Simulation summary

[r²SCAN] tetragonal AgPd3Sc2 [P4mm], biaxially strained by -1% in the (001) plane: density of states within about 0.2 eV of the Fermi level = 0.567 states/eV per atom, energy relative to the unstrained cell = 1.769 meV/atom, mean in-plane stress, positive in tension = -1.487 GPa
[GGA-PBEsol] hexagonal FeGaO3 (gallium ferrite) [P6_3/mmc]: largest spin moment on one atom = 4.049 μB, median energy of the optical transitions = 4.016 eV [expt.: FeGaO3 (Pc2_1n, Pna21): ordered moment 3.9 μB (for Fe, Fe1 site)]
[r²SCAN] Cu3Au-type Ni3Pt, shear strain of +1.2% between the [110] and [001] directions: reflectance at 589 nm = 69.33 %, refractive index at 589 nm = 2.508, extinction coefficient at 589 nm = 4.517, refractive index at 193 nm = 1.332, extinction coefficient at 193 nm = 1.659
[LDA] rhombohedral Fe3TiHfP2 [R3m]: calculated band gap = 0.7 eV
[r²SCAN] monoclinic Ni3CoCa8 [Pm]: volume = 30 Å³/atom
[r²SCAN] 2H-LiTaS2 [P63/mmc], -1% uniaxial strain along [1-100]: mean transverse strain = 0.215 %
[GGA-PBEsol] monoclinic V3CuO8 [C2/m], biaxially strained by +0.5% in the (010) plane (remark: doubtful: the result may have an error that comes from the set-up or the analysis): magnetic moment = 0.0 μB/atom
[HSE06] trigonal Sn4Ge2S3Te3 [P3m1] (remark: doubtful: the gap is so narrow that the bands may be crossed or inverted): calculated band gap = 0.1 eV
[rev-vdW-DF2] rhombohedral ZnS2C2Se6F6 [R-3], under 4 GPa pressure: density of states within about 0.4 eV of the Fermi level = 0.161 states/eV per atom
[HSE06] CuAgAl2Te4 [C2]: calculated band gap = 2.1 eV
[LDA (VWN)] β-MoGe2 [I4/mmm], +1.6% uniaxial strain along [110]: calculated band gap = 0.0 eV [expt.: unstrained MoGe2 (phase not stated): band gap 0 eV (metallic, no gap)]
[HSE06] hexagonal NaKRbSb [P6_3mc]: calculated band gap = 0.9 eV
[r2SCAN+D3(BJ)] triclinic C14H4S12 [P-1], under 4 GPa pressure (remark: doubtful: the cell isn't fully relaxed): volume = 13 Å³/atom [expt.: C14H4S12 (P-1) at ambient pressure: volume 15.67 Å³/atom (292 K, diffraction)]
[r²SCAN] orthorhombic WNbZr [Imma], constrained to the ZrVW lattice: density of states within about 0.2 eV of the Fermi level = 0.838 states/eV per atom
[GGA-PBEsol] MnFe2Ni [P4/mmm], +1.6% biaxial strain in the (001) plane (remark: doubtful): lattice constant a = 2.481 Å, lattice constant c = 6.929 Å, density = 8.770 g/cm³, mean distance to the nearest neighbour = 2.458 Å, shortest distance from Fe to its first shell of neighbours = 2.450 Å, longest distance from Fe to its first shell of neighbours = 2.482 Å
[r²SCAN] tetragonal NbTaSr2N2O4 [P4cc], under 5 GPa pressure: electron effective mass = 0.57 m_e